Computed values

* Ag$_{2}$InAlSe$_{4}$ [I$\bar{4}$, no. 82]: hybrid DFT (HSE06) calculated band gap E$_{g}$ 1.58 eV
* Ruddlesden-Popper strontium orthotitanate, temperature: 300: DFT (r2SCAN) max. principal κ$_{L}$ (300 K, BTE, r2SCAN) 6.57 W/m·K, directionally averaged lattice thermal conductivity κ$_{l}$ at 300 K for a monoisotopic composition (Peierls–Boltzmann equation, r2SCAN) 6.08 W/m·K, relative weight of four-phonon processes in the scattering of heat-conducting phonons at 300 K (r2SCAN Boltzmann transport) 10.9 %, thermal-conductivity-weighted median phonon mean free path at 300 K from r2SCAN BTE calculations 11.8 nm, κ$_{ph}$,a (300 K, r2SCAN BTE) 6.57 W/m·K, κ$_{L}$ along b at 300 K (r2SCAN, phonon BTE) 6.57 W/m·K [lab value: Sr2TiO4 (I4/mmm): thermal conductivity 2.9 W/(m K) (film, 200 nm, along c, 295 K, time-domain thermoreflectance)]
* Ti$_{3}$Si [Cmcm, no. 63]: DFT (r2SCAN) total magnetic moment per atom 0.00 μB per atom
* Cr$_{3}$Au$_{5}$ [Cmmm, no. 65], (001) facet: r²SCAN+rVV10 E$_{surf}$ 1.66 J/m^2
* cadmium diarsenide [I4$_{1}$22, no. 98]: r²SCAN+rVV10 average volume per atom 24.9 Å3/atom
* FeCo$_{4}$Ni$_{4}$ [I4/mmm, no. 139]: DFT (r2SCAN) elongation of the Wulff polyhedron 1.028, flatness of the equilibrium crystal habit 1, Wulff area fraction of the main facet family 54 %, surface energy weighted by Wulff facet area fractions 2.38 J/m^2, formation energy E$_{f}$ of 5 nm NPs 0.184 eV per atom, sphericity Ψ of the equilibrium particle shape 0.95
* CuAsTe [Pnma, no. 62]: DFT (r2SCAN) E$_{form}$ -0.07 eV per atom
* In$_{31}$HfTe$_{16}$S$_{32}$ [P1, no. 1], (01$\bar{1}$) facet: r²SCAN+rVV10 E$_{surf}$ 0.50 J/m^2
* C15 ScNi$_{2}$: DFT (r2SCAN) total magnetic moment per atom 0.00 μB per atom
* ScPdZn [P$\bar{6}$2m, no. 189], (30$\bar{3}$2) facet: DFT (r2SCAN) vacuum work function 3.71 eV
* ZrWMo [Imma, no. 74], (010) facet: DFT (r2SCAN) E$_{surf}$ 3.04 J/m^2
* Ag$_{2}$GeTe$_{2}$S [Cmc2$_{1}$, no. 36], point defect $\mathrm{Co_{i}}$: r²SCAN+rVV10, against HSE06's band edges donor level below the CBM 0.66 eV, energy of the defect's acceptor level (E$_{VBM}$ = 0) 0.62 eV, min(E$_{T}$ − E$_{V}$, E$_{C}$ − E$_{T}$) for the deepest defect level 0.06 eV